Simulation summary

Within PET-OMat-S (machine-learned potential), TiNiPtAl in F-43m is found to have a lowest zone-center optical phonon frequency (negative if imaginary) of 26.05 cm⁻¹.
Within Hartree-Fock, Ni2O4Si spinel ((110) in-plane biaxial strain of +1.6%, no out-of-plane cell relaxation) is found to have a lowest zone-center optical phonon frequency (negative if imaginary) of 146.9 cm⁻¹.
Within PBEsol, MgZnTe2 in P-4m2 (+1.5% biaxial strain in the (100) plane, other dimensions held) is found to have a lowest zone-center optical phonon frequency (negative if imaginary) of 53.03 cm⁻¹.
LiLaO2 (lithium lanthanum oxide) in R-3m, no. 166 was studied in PET-MAD-S 1.6 (machine-learned potential), where its lowest zone-center optical phonon frequency (negative if imaginary) equals 166.7 cm⁻¹.
YPtAuAg in I-4m2 (-0.5% uniaxial strain along [001]) was studied in PET-OMat-S (machine-learned potential), where its lowest zone-center optical phonon frequency (negative if imaginary) equals 84.32 cm⁻¹.
Within PBEsol, As2Ga7Sb5 in R3m, no. 160 (external pressure of 4 GPa) is found to have a lowest zone-center optical phonon frequency (negative if imaginary) of 26.57 cm⁻¹.
Experiment gives ZnS (F-43m) an electronic permittivity of 5.13. Experiment gives ZnS (phase not stated) a refractive index of 2.37 (single value). Experiment gives ZnS (wurtzite, P63mc) a size of the birefringence of 0.02. Within r2SCAN, ZnS (zinc sulfide) in P63mc, no. 186 is found to have a lowest zone-center optical phonon frequency (negative if imaginary) of 17.87 cm⁻¹, a ⟨ε∞⟩ of 5.427, an orientationally averaged refractive index in the long-wavelength limit of 2.330 and a birefringence (ne − no) of 0.002.
Within PBEsol, Ta3Nb3As3Sb2P in C2 (-2.25% biaxial strain in the (001) plane, other dimensions held) is found to have a lowest zone-center optical phonon frequency (negative if imaginary) of 85.22 cm⁻¹.
Within MACE-MPA-0 (machine-learned potential), 4H-Ag in P63/mmc, no. 194 (+1.2% strain applied along the [11-20] axis) is found to have a lowest zone-center optical phonon frequency (negative if imaginary) of 44.92 cm⁻¹.
Within r2SCAN, β-NNb2 is found to have a lowest zone-center optical phonon frequency (negative if imaginary) of 151.9 cm⁻¹.
Within r2SCAN, Sc4TiO8 (scandium titanium oxide) in C2/m, no. 12 is found to have a lowest zone-center optical phonon frequency (negative if imaginary) of -203.1 cm⁻¹, a ⟨ε∞⟩ of 4.456 and an orientationally averaged refractive index in the long-wavelength limit of 2.111.
Within HSE06, NbNiPt intermetallic in C2/c, no. 15 is found to have a lowest zone-center optical phonon frequency (negative if imaginary) of 92.36 cm⁻¹.
Within HSEsol, WAl in P4/mmm (on the lattice of TiAl) is found to have a lowest zone-center optical phonon frequency (negative if imaginary) of 196.6 cm⁻¹.
Within vdW-DF3-opt1, Hf2S3Se in Pm, no. 6 is found to have a lowest zone-center optical phonon frequency (negative if imaginary) of 57.86 cm⁻¹.
Ge2Sn3S7Se3 in P3m1 (on the lattice of Ti2Sn3S7Se3) was studied in r2SCAN+D3(BJ), where its lowest zone-center optical phonon frequency (negative if imaginary) equals 15.00 cm⁻¹.
Within PBEsol, CsTlO2 in R-3m is found to have a lowest zone-center optical phonon frequency (negative if imaginary) of 51.72 cm⁻¹.
Within HSE06, EuZn2GaSi (europium zinc gallium silicide) in I4mm, no. 107 is found to have a lowest zone-center optical phonon frequency (negative if imaginary) of 88.37 cm⁻¹.
ScCu2YO4 (scandium copper yttrium oxide) in P-3m1, no. 164 was studied in r2SCAN+D3(BJ)-ATM, where its lowest zone-center optical phonon frequency (negative if imaginary) equals 42.65 cm⁻¹, its ⟨ε∞⟩ equals 5.101, its orientationally averaged refractive index in the long-wavelength limit equals 2.259 and its birefringence (ne − no) equals -0.173.
NiAs-type STi was studied in vdW-DF2, where its lowest zone-center optical phonon frequency (negative if imaginary) equals 206.2 cm⁻¹.
Within PBEsol, Cd7S3Te4 in Imm2 is found to have a lowest zone-center optical phonon frequency (negative if imaginary) of 24.03 cm⁻¹.
Within vdW-DF2, BaCu2As2 in P4/mmm is found to have a lowest zone-center optical phonon frequency (negative if imaginary) of 59.23 cm⁻¹.
Within rev-vdW-DF2, Sn2PtSe6 (tin platinum selenide) in P-31m, no. 162 (+0.75% (0001) biaxial strain) is found to have a lowest zone-center optical phonon frequency (negative if imaginary) of 50.66 cm⁻¹.
Within PBEsol, Br2ClILi4 in I-4, no. 82 is found to have a lowest zone-center optical phonon frequency (negative if imaginary) of 60.75 cm⁻¹, a ⟨ε∞⟩ of 2.929, an orientationally averaged refractive index in the long-wavelength limit of 1.712 and a birefringence (ne − no) of 0.000.
Within PBEsol, SnPb3S3Se in Pmmm is found to have a lowest zone-center optical phonon frequency (negative if imaginary) of -44.32 cm⁻¹.
Within MACE-MPA-0+D3(BJ) (machine-learned potential), Cd4ZnTe5 (cadmium zinc telluride) in R3m, no. 160 is found to have a lowest zone-center optical phonon frequency (negative if imaginary) of 17.90 cm⁻¹.
As measured, unstrained MgTiO3 (geikielite (hexagonal), R-3) has a refractive index of 2.19 (mean index). Within r2SCAN, geikielite (MgTiO3) in R-3 (+3% biaxial strain in the (11-20) plane, other dimensions held) is found to have a lowest zone-center optical phonon frequency (negative if imaginary) of 200.3 cm⁻¹, a ⟨ε∞⟩ of 4.356 and an orientationally averaged refractive index in the long-wavelength limit of 2.087.
Within r2SCAN, Br3Hg3N in Pm, no. 6 (lattice fixed to that of Hg3NI3) is found to have a lowest zone-center optical phonon frequency (negative if imaginary) of 16.13 cm⁻¹.
Within PET-OMAD-S (machine-learned potential), GaGe2InSr2Zn4 in Amm2, no. 38 (lattice fixed to that of Sr2Zn4AlGaGe2) is found to have a lowest zone-center optical phonon frequency (negative if imaginary) of 47.65 cm⁻¹.
Ga2Te5 in I4/m was studied in PBEsol, where its lowest zone-center optical phonon frequency (negative if imaginary) equals 59.85 cm⁻¹.
NaInSnO4 (sodium indium tin oxide) in I-4, no. 82 was studied in PBEsol, where its lowest zone-center optical phonon frequency (negative if imaginary) equals 129.1 cm⁻¹, its ⟨ε∞⟩ equals 3.373, its orientationally averaged refractive index in the long-wavelength limit equals 1.837 and its birefringence (ne − no) equals 0.072.
Within PET-OMat-S (machine-learned potential), Ti2InZn in P4/mmm is found to have a lowest zone-center optical phonon frequency (negative if imaginary) of 102.0 cm⁻¹.
LiLa2FeO6 (lithium lanthanum iron oxide) in R-3, no. 148 was studied in r2SCAN (remark: not the ground state), where its lowest zone-center optical phonon frequency (negative if imaginary) equals 57.53 cm⁻¹.